| compound | space group | functional | ΔEf [eV atom⁻¹] | expt. |
|---|---|---|---|---|
| InTe-II | - | r2SCAN+rVV10 | -0.4 | InTe (I4/mcm): formation enthalpy -17.2 kcal/mol, or -0.373 eV/atom (298 K) |
| PbHg2Pt3 | P6/mmm | r2SCAN | -0.2 | - |
| WTi3Zr3Sb2 | P-62m | r2SCAN | -0.4 | - |
| eta2-CuAl | C2/m | r2SCAN | -0.2 | formation enthalpy -9.8 kcal/mol (298 K) |
| Sb2(AsO4)(PO4) | Pm | r2SCAN | -1.7 | - |
| Mg21Ba4Te5 | P321 | r2SCAN+rVV10 | -0.5 | - |
| AlRbO2 | Fd-3m | HSE06 | -2.6 | - |
| Hf2GaSr2N5 | P3m1 | r2SCAN | -1.4 | - |
| In2Se3 | R3m | r2SCAN | -0.7 | formation enthalpy -275.8 kJ/mol (recommended value from an assessment of experiments) |
| La4GeI5 | C2/m | PBEsol | -1.3 | - |
| RhThH5 | P-6m2 | r2SCAN | -0.3 | - |
| AlZnTi | Imma | r2SCAN | -0.4 | - |
| Al2BaTeI6 | Cc | r2SCAN+rVV10 | -1.1 | - |
| chalcopyrite-type LiPN2 | - | HSE06 | -0.9 | - |
| HP3-SiS2 | - | HSE06 | -0.7 | SiS2 (Ibam): formation enthalpy -250.6 kJ/mol (298 K) |
| RuNbAs | F-43m | r2SCAN | -0.6 | - |
| Zn17Pb3S17 | P3m1 | r2SCAN | -0.9 | - |
| halite (NaCl) | - | r2SCAN+rVV10 | -2.1 | formation enthalpy -411.15 kJ/mol, or -2.1306 eV/atom (298.15 K) |
| Mo2NaP4H | P21/m | r2SCAN+rVV10 | -0.4 | - |
| ScMg3Pt4 | Im-3m | r2SCAN | -1.0 | - |
| Li3Sc(BO3)2 | P21/c | r2SCAN | -2.8 | - |
| LiSi | Cmcm | r2SCAN | -0.1 | LiSi (I41/a): formation enthalpy -37 kJ/mol (at 298 K, from hydrogen sorption equilibria) |
| Sn2P2Se6 | R-3 | HSE06+D3 | -0.3 | - |
| Re2P | Pnma | r2SCAN | -0.3 | - |